* tetragonal MgO (space group P4_2/mnm, no. 136), -2% [001] uniaxial strain: LAK computed Eg^dir 4.322 eV [observed: unstrained MgO (Fm-3m): band gap 7.8 eV (direct)]
* monoclinic ZnIn2Se4 (space group C2, no. 5): PBE+D3(BJ) volume per atom 27 Å³/atom [observed: ZnIn2Se4 (I-4): volume 26.60 Å³/atom (diffraction)]
* KZnP (space group P63/mmc), +1% biaxial strain in the (0001) plane: revPBE (remark: without LO-TO splitting) highest-frequency Γ mode without LO–TO splitting 279 cm^-1
* YGa2N3 (space group P-3m1): DFT (r2SCAN) ΔEf -0.6 eV per atom
* MoSSe, two-dimensional (2D) nanosheet: DFT (PBE) (remark: doubtful) electron affinity χ 3.6 eV
* NaAgSe (space group P4/nmm), +0.75% biaxial strain in the (001) plane: MACE-MPA-0 (machine-learned potential) strain energy 0.386 meV/atom, mean in-plane stress (negative in compression) 0.356 GPa
* tetragonal ordered In0.5Ga0.5Te (space group P4/mmm, no. 123): PET-OMAD-S (machine-learned potential) bulk elastic modulus 50 GPa
* tetragonal AuAlS2 (space group P4/mmm, no. 123), -1% (010) biaxial strain: rev-vdW-DF2 electronic DOS in a window of about ±0.4 eV centered on the Fermi energy 0.317 states/eV per atom, strain energy 1.857 meV/atom, mean in-plane stress (negative in compression) -1.573 GPa
* monoclinic As3Sb (space group Pm, no. 6), -0.8% [001] uniaxial strain: DFT (PBEsol) volume per atom 23 Å³/atom
* orthorhombic CoNi2Si6 (space group Immm, no. 71), +2% [100] uniaxial strain: DFT (PBEsol) longest Si bond length in the first coordination shell 2.334 Å
* β-ZrNCl: DFT (r2SCAN) effective mass of electrons 0.81 mₑ
* SmNiB2 (space group P41): DFT (PBE) volume per atom 14 Å³/atom
* PbSnO2 (space group P4mm), +3.6% biaxial strain in the (001) plane: r2SCAN+rVV10 volume per atom 19 Å³/atom
* tetragonal TiNbCo4Al2 (space group P4/mmm, no. 123): DFT (PBE) electronic DOS in a window of about ±0.2 eV centered on the Fermi energy 0.442 states/eV per atom, spin polarization near EF 93.74 %, largest on-site spin moment 0.830 μB
* hexagonal Hf7V (space group P-6m2, no. 187): DFT (PBEsol) (remark: doubtful) crystal density 13.12 g/cm3, ⟨dNN⟩ 2.972 Å, lattice constant a 3.134 Å, cell length c 19.35 Å, mean bond length between the Hf site and its 12 nearest neighbours 3.095 Å
* trigonal InGa4AlAs6 (space group P3m1, no. 156): MACE-MPA-0 (machine-learned potential) volume per atom 25 Å³/atom
* tetragonal KLaHf2S6 (space group P4/mmm, no. 123): MACE-MPA-0 (machine-learned potential) (remark: doubtful: the cell is unstable against strain in DFT) single-crystal elastic constant C44 21.39 GPa, isotropic Poisson ratio (VRH) 0.293, longitudinal sound velocity vl (polycrystalline) 4.664 km s⁻¹, speed of sound (shear waves, polycrystal) 2.524 km s⁻¹, elastic-constant Debye temperature TD 290.0 K
* hexagonal CaHfPt10 (space group P6/mmm, no. 191): vdW-DF2 electronic DOS in a window of about ±0.4 eV centered on the Fermi energy 0.753 states/eV per atom
* rhombohedral LaYB6C6 (space group R3m, no. 160), +2% (0001) biaxial strain: DFT (PBEsol) volume per atom 10 Å³/atom
* Sc5PtSb3 (space group P63/mcm), +3% biaxial strain in the (0001) plane: MACE-MPA-0 (machine-learned potential) volume per atom 23 Å³/atom
* monoclinic SnGeGaSb3Te8 (space group Pm, no. 6): PBE+D3(BJ) lattice constant a 7.253 Å, b-axis length 4.162 Å, cell length c 13.63 Å, crystal density 6.753 g/cm3, ⟨dNN⟩ 2.921 Å, lattice angle β of the conventional cell 100.1 °
* orthorhombic Na2LiSe3 (space group Cmcm, no. 63), in the unit cell of Na2LiS3: DFT (PBEsol) ⟨dNN⟩ 2.670 Å, mean radius of the first coordination shell around the selenium site 2.579 Å
* tetragonal KSrCl3 (space group P4/mbm, no. 127): DFT (PBE) computed Eg^dir 4.731 eV
* tetragonal ScPb2SbO6 (space group P4/mmm, no. 123): optB88-vdW effective mass of electrons 0.33 mₑ
* fluorite-type PtAl2: DFT (PBEsol) volume per atom 17 Å³/atom [observed: volume 17.20 Å³/atom (diffraction)]
* PbSeO3, sheet, +3% biaxial strain in its plane: DFT (PBEsol) VBM depth below vacuum 6.0 eV
* CSi5 (space group I-4m2): DFT (PBEsol) electronic DOS in a window of about ±0.2 eV centered on the Fermi energy 0.065 states/eV per atom
* Ba2BiTaO6 (space group Amm2): rSCAN computed Eg^dir 1.076 eV [observed: Ba2BiTaO6 (R-3): band gap 3.2 eV (film, 40 nm, optical absorption)]
* TiS2 (space group P63/mmc), -0.5% uniaxial strain along [0001]: rVV10 strain energy 0.083 meV/atom, uniaxial stress σ (positive in tension) -0.277 GPa
* CoPd3Ni2Si3 (space group I-4m2): DFT (PBEsol) volume per atom 14 Å³/atom
* Pt3S3Te2Se, two-dimensional (2D) nanosheet, ε_biax = +1% in plane: DFT (PBE) ⟨dNN⟩ 2.513 Å, vertical height h between the lowest and highest atoms 2.618 Å, shortest bond length from S to its first coordination sphere 2.476 Å, longest S bond length in the first coordination shell 2.491 Å
* trigonal ordered HfS1.5Se0.5 (space group P3m1, no. 156): PET-OMat-S+D3(BJ) (machine-learned potential) ΔEf -1.6 eV per atom